DFT results

Formula & Space group & System & Method & Remark & Top optical phonon [cm-1] & lab value \\
\hline
SnLi$_{2}$Na$_{2}$O$_{4}$ & No. 12 & +3% axial strain along [100] at fixed cross-section & r2SCAN meta-GGA & without LO-TO splitting & 601 & - \\
GaZnTiIn & No. 47 & - & PET-MAD-S 1.6 (machine-learned potential) & without LO-TO splitting & 239 & - \\
ZrHf$_{2}$S$_{3}$Te$_{3}$ & No. 156 & - & r2SCAN+rVV10 & without LO-TO splitting & 302 & - \\
TaAsO5 & P4/nmm & - & DFT (PBEsol) & without LO-TO splitting & 985 & - \\
BaCaMg2 & P4/mmm & - & MACE-MPA-0 (machine-learned potential) & without LO-TO splitting & 172 & - \\
WTiS$_{2}$Te$_{2}$ & No. 187 & - & r2SCAN+rVV10 & without LO-TO splitting & 366 & - \\
AlIn$_{3}$P$_{2}$As$_{2}$ & No. 38 & - & optPBE-vdW & without LO-TO splitting & 344 & - \\
Al$_{2}$GaSc$_{3}$N$_{6}$ & No. 156 & lattice fixed to that of In$_{3}$GaAl$_{2}$N$_{6}$ & r2SCAN meta-GGA & without LO-TO splitting & 752 & - \\
In$_{2}$Au$_{2}$B & No. 71 & - & DFT (PBEsol) & without LO-TO splitting & 522 & - \\
Mo$_{2}$VTi$_{2}$ & No. 166 & - & HSE06 hybrid DFT & without LO-TO splitting & 264 & - \\
Cu$_{2}$Ir & No. 189 & - & MACE-MPA-0 (machine-learned potential) & without LO-TO splitting & 209 & - \\
AlGa$_{2}$NAs$_{2}$ & No. 156 & - & DFT (PBEsol) & without LO-TO splitting & 574 & - \\
AgTaTiC & No. 160 & - & PET-MAD-S 1.6 (machine-learned potential) & without LO-TO splitting & 676 & - \\
Zn$_{3}$MgS$_{2}$Se$_{2}$ & No. 160 & - & MACE-MPA-0 (machine-learned potential) & without LO-TO splitting & 295 & - \\
Ca$_{2}$SF$_{2}$ & No. 164 & sheared by +4.5% between the [0001] and [1$\bar{1}$00] axes & HSE06 hybrid DFT & without LO-TO splitting & 334 & - \\
InTi$_{2}$S & No. 160 & - & DFT (PBEsol) & without LO-TO splitting & 427 & - \\
Ag$_{2}$IrPd$_{5}$ & No. 10 & - & DFT (PBEsol) & without LO-TO splitting & 233 & - \\
MoCu6Zn & P4/mmm & - & HSE06 hybrid DFT & without LO-TO splitting & 235 & - \\
KBaAs & P63/mmc & - & PET-OMat-S (machine-learned potential) & without LO-TO splitting & 143 & - \\
Hg$_{3}$MgS$_{4}$ & No. 215 & - & DFT-LDA & without LO-TO splitting & 343 & - \\
wurtzite MgTe & P63mc & +1.5% biaxial strain in the (0001) plane, other dimensions held & PET-OMAD-S+D3(BJ) (machine-learned potential) & without LO-TO splitting & 260 & - \\
Ga$_{2}$In$_{2}$AsP$_{3}$ & No. 160 & - & r2SCAN meta-GGA & without LO-TO splitting & 469 & - \\
GaYAg$_{2}$Se$_{4}$ & No. 82 & - & PET-MAD-S 1.6 (machine-learned potential) & without LO-TO splitting & 234 & - \\
ZrTi$_{4}$N$_{4}$ & No. 87 & -3% equibiaxial strain in (001) & r2SCAN meta-GGA & without LO-TO splitting & 648 & - \\
β-GaSe & P63/mmc & +0.75% uniaxial strain along [1-100] & PET-OMat-S+D3(BJ) (machine-learned potential) & without LO-TO splitting & 298 & unstrained GaSe (hexagonal layered (beta), P63/mmc): highest zone-centre phonon 306.4 cm⁻¹ (single crystal, Raman scattering) \\
Ga$_{6}$PSb$_{5}$ & No. 156 & - & r2SCAN meta-GGA & without LO-TO splitting & 344 & - \\
SnZnP$_{2}$ & No. 115 & +0.8% equibiaxial strain in (001) & DFT (PBEsol) & without LO-TO splitting & 326 & - \\
Y3Au2In & P4/mmm & +1% biaxial strain in the (100) plane & DFT (PBEsol) & without LO-TO splitting & 165 & - \\
Cu2ZnGeTe4 & I-42m & -4.5% uniaxial strain along [110], other dimensions held & MACE-MPA-0 (machine-learned potential) & without LO-TO splitting & 212 & - \\
Ga2Al2As2PSb & P2 & - & DFT-LDA & without LO-TO splitting & 396 & - \\
Al2B3As3Sb2 & Imm2 & at 16 GPa & r2SCAN meta-GGA & without LO-TO splitting & 692 & - \\
Ni$_{7}$Ge & No. 225 & - & DFT (PBEsol) & without LO-TO splitting & 316 & - \\